DFT results

formula & symmetry & system & theory & remark & result & expt. \\
\hline
manganese thiogallate & I-4 & (001) biaxial strain, ε = +1.5% & rVV10+U & - & magnetic moment per atom 0.71 μB/atom & - \\
Rb5AgSOTe & P4mm & - & SevenNet-l3i5 (machine-learned potential) & - & mean atomic volume 41.8 Å3/atom & - \\
alpha′-InAg3 & - & -0.5% strain applied along the [111] axis & HSE06 & doubtful: the k-mesh, or the interpolation on it, may be too coarse; without LO-TO splitting & highest phonon wavenumber at q = 0 (without LO–TO splitting) 146 1/cm & - \\
Cu2SrO3 & Pmmn & - & HSE06 & - & mean atomic volume 13.3 Å3/atom & - \\
CsRbCa2As2 & P4mm & - & v2-sregTM & - & me* 0.25 mₑ & - \\
TiSc & P-6m2 & m/n superlattice, m = 1, n = 1 & LDA & - & mean atomic volume 18.9 Å3/atom & - \\
Y4CSeS2 & P2/m & - & r2SCAN & - & bulk resistivity at room temperature 36.2 μΩ cm & - \\
GaCaBa & P4/nmm & - & HSE06 & - & softest optical mode frequency at q = 0 (negative if unstable) 34.42 1/cm & - \\
InNaSe2 & P-3m1 & - & mBEEF & - & mean atomic volume 24.2 Å3/atom & InNaSe2 (R-3m): volume 23.79 Å³/atom (diffraction) \\
RhCu3 & P63/mmc & - & r2SCAN & - & ρ 10.04 g/cc; average distance from each atom to its closest neighbor 2.558 Å; a 5.175 Å; lattice parameter c 4.187 Å; mean bond length between the Rh site and its 12 nearest neighbours 2.586 Å & - \\
Tl2Pt3Sr & P6/mmm & - & HSE06 & - & bulk modulus K 109 GPa & - \\
RhTa5 & P4/mmm & - & PET-OMat-S (machine-learned potential) & without LO-TO splitting & highest phonon wavenumber at q = 0 (without LO–TO splitting) 177 1/cm & - \\
h-boron nitride & - & P = 4 GPa & LDA & - & calculated band-gap energy 3.93 eV & BN (hexagonal (h-BN), P63/mmc) at ambient pressure: band gap 5.8 eV (reflection) \\
Al5GaN3As3 & P3m1 & lattice parameters set to GaAl5N3P3 values & PBEsol & - & DOS within ~0.4 eV of EF 0.139 states/eV per atom & - \\
Ni4AlCa & F-43m & - & r2SCAN & - & enthalpy of formation -0.19 eV per atom & - \\
bismuth oxyselenide & I4/mmm & (100) biaxial strain, ε = +1% & HISS & without LO-TO splitting & highest phonon wavenumber at q = 0 (without LO–TO splitting) 446 1/cm & - \\
Sc2CF2 & R-3m & +2.25% biaxial strain in the (0001) plane, other dimensions held & r2SCAN+D3(BJ) & without LO-TO splitting & highest phonon wavenumber at q = 0 (without LO–TO splitting) 656 1/cm & - \\
CuRu2W & Ama2 & - & HSE06 & - & mean atomic volume 13.5 Å3/atom & - \\
Ba2La2InGa3Al4 & I4mm & on the lattice of Ba2Sr2InGa3Al4 & HSE06 & - & calculated band-gap energy 0.00 eV & - \\
TaV2TiC4 & R3m & - & PBEsol+DMFT & - & largest paramagnetic-state d-shell local moment at long times 0.157 μ_B; instantaneous d-shell moment (maximum over sites) 1.745 μ_B; quasiparticle mass renormalization 1.157 & - \\
Cr3MnW2 & Amm2 & - & r2SCAN & - & ρ 12.48 g/cc; average distance from each atom to its closest neighbor 2.523 Å; a 4.181 Å; cell length b 4.180 Å; lattice parameter c 8.808 Å; mean bond length between the Mn site and its 14 nearest neighbours 2.720 Å & - \\
SbAs3O2S4 & Cm & - & HSE06+D3(BJ) & - & enthalpy of formation -0.41 eV per atom & - \\
copper aluminum diselenide & P42/m & - & PET-OMAD-S (machine-learned potential) & - & mean atomic volume 24.6 Å3/atom & CuAlSe2 (I-42d): volume 21.54 Å³/atom (diffraction) \\
MoGeSi & Fdd2 & - & r2SCAN & - & a 4.691 Å; cell length b 8.768 Å; lattice parameter c 8.293 Å; ρ 7.660 g/cc; average distance from each atom to its closest neighbor 2.569 Å & - \\